Calculated properties

1. NaGaW2O8 (P2/c): r2SCAN+U net spin moment 0.0 μB per atom
2. Sc₅CCl₈ (C2/m): r²SCAN net spin moment 0.0 μB per atom
3. pyrochlore La2Hf2O7 (Fd-3m): r2SCAN0 net spin moment 0.0 μB per atom
4. Li₂TiSiO₅ (P4/nmm): r²SCAN net spin moment 0.0 μB per atom
5. BaCdBi2 (I4/mmm): r2SCAN+rVV10 net spin moment 0.0 μB per atom
6. Al₁₁S₁₆ (P4̄m2): r²SCAN net spin moment 0.0 μB per atom
7. Ba₂HfO₄ (I4/mmm): PBE0 net spin moment 0.0 μB per atom
8. CuBC4N4 (P-43m): HSE06 net spin moment 0.0 μB per atom
9. B2 YCd: r²SCAN net spin moment 0.0 μB per atom
10. NaAs (P2₁/c): r²SCAN net spin moment 0.0 μB per atom
11. Ag₂CuTaTe₄ (P4̄2m): r²SCAN net spin moment 0.0 μB per atom
12. Ni₃Pd₄ (C2/m): r²SCAN net spin moment 0.6 μB per atom
13. Y2AuSe (Cmcm): r²SCAN net spin moment 0.0 μB per atom
14. TiSb₂H (R3m): optB86b-vdW net spin moment 0.0 μB per atom
15. CaLaFeVO₆ (Pc): r²SCAN (remark: the magnetic order is undecided) net spin moment 0.4 μB per atom
16. TmZnGe (P6₃/mmc): r²SCAN (remark: 4f moments left out) net spin moment 0.0 μB per atom
17. CdAlSbTe (R3m): HSE06 net spin moment 0.0 μB per atom
18. MnCuAl₂ (I4/mmm): r²SCAN net spin moment 0.0 μB per atom
19. ScTi₂N (Cmmm): r2SCAN+rVV10 net spin moment 0.0 μB per atom
20. Zn₃BeS₄ (P4̄3m): r²SCAN net spin moment 0.0 μB per atom
21. MoSeS (P3̄m1): r2SCAN+D4 net spin moment 0.0 μB per atom
22. delafossite CuFeO2 (R-3m): r2SCAN+U net spin moment 0.0 μB per atom; vs lab value: saturation moment per atom = 1.25 μB (delafossite, rhombohedral, powder, in a saturating field, 8 K, pulsed-field magnetization)
23. La₂ZnNiO₆ (R3̄): r²SCAN net spin moment 0.0 μB per atom
24. Ti3Ge2 (P4/mbm): r²SCAN (remark: the magnetic order is undecided) net spin moment 0.0 μB per atom